DFT results

Ag3AsSe3 [R3c] by DFT-r2SCAN → volumetric mass density 6.308 g/cm³, average nearest-neighbour interatomic distance 2.485 Å, a 11.37 Å, cell length c 8.962 Å, average distance from the Se site to its 4 nearest neighbors 2.601 Å; vs measured: a = 11.299, c = 8.759 Å (diffraction)
CaNa₂I₄ [C2/m] by DFT-PBEsol → volumetric mass density 3.891 g/cm³, average nearest-neighbour interatomic distance 3.124 Å, a 14.93 Å, unit cell dimension b 4.338 Å, cell length c 9.521 Å, angle between the a and c axes of the conventional cell 124.8 °